Calculated properties

| Formula | Space group | System | Method | Result | experiment |
|---|---|---|---|---|---|
| Ba2AsCl | R-3m, no. 166 | - | the RPA on formation and cohesion (on r²SCAN's orbitals) | cohesive energy in the random-phase approximation 3.84 eV per atom; formation energy from exact exchange plus RPA correlation (EXX+RPA) -1.95 eV per atom | - |
| KNa3WO5 | C2/m, no. 12 | - | DFT-HSE06 | calculated band gap 5.36 eV | - |
| Mg3Ni3MnO8 | C2/m | - | derived from the RPA on the spins' coupling (on r²SCAN+U's orbitals) | absolute total-energy difference between ferromagnetic order and the most favorable alternative spin ordering in the random-phase approximation 65 meV per magnetic atom | - |
| orthorhombic silicon(IV) selenide | - | - | diffusion Monte Carlo on cohesion (with LDA's fixed nodes) | diffusion Monte Carlo cohesive energy 3.79 eV per atom | SiSe2 (phase not stated): cohesive energy 3.61 eV per atom (heats of formation) |
| chalcopyrite magnesium silicon arsenide | I-42d, no. 122 | - | derived from r²SCAN and from AFQMC on cohesion (with the RPA's size correction) | AFQMC cohesive energy density 0.148 eV/Å³ | - |
| Sc3RhC4 | C2/m | compare: mixture | LDA against the same mixture relaxed again | LDA decomposition energy (compound minus competing-phase mixture) -72 meV per atom | - |
| CaZn2P2 | P-3m1, no. 164 | - | LAK | net magnetization 0.00 μ_B/atom | - |
| YVO3 | Pnma | - | r²SCAN+U+rVV10 | largest atom-resolved magnetic moment 1.52 μ_B; magnetic polarization J 0.42 T; energy advantage of parallel spin alignment over the best alternative arrangement 2 meV per magnetic atom | ordered moment 1.6 μB (distorted perovskite, below 71 K, for V, neutron scattering) |
| Ba2LaSbO6 | R-3, no. 148 | - | DFT-HSE06 | calculated band gap 5.94 eV | - |
| Cd3AsI3 | Pnma, no. 62 | - | r²SCAN+rVV10 | bulk elastic modulus 22 GPa | - |
| (112)-oriented MgAu7Al2 surface | I4/mmm, no. 139 | - | DFT-r2SCAN | surface energy σ 0.91 J/m² | - |
| β-AuSe | C2/m | - | optB86b-vdW | calculated band gap 0.00 eV | band gap 0.6 eV (α, bulk) |
| inverse trirutile Cr2WO6 | P4_2/mnm, no. 136 | - | r²SCAN+U | largest atom-resolved magnetic moment 2.40 μ_B; magnetic polarization J 0.00 T; energy advantage of parallel spin alignment over the best alternative arrangement -10 meV per magnetic atom | ordered moment 2.14 μB (for Cr, 4.2 K) |
| Mn6Co6Ga3Ge | R3m | (0001) surface | DFT-r2SCAN | surface energy σ 1.96 J/m² | - |
| (100)-oriented Li2SnSiS4 surface | I-42m, no. 121 | - | r²SCAN+rVV10 | surface energy σ 0.55 J/m² | - |
| AlGeP | P3m1, no. 156 | - | DFT-HSE06 | calculated band gap 1.29 eV | - |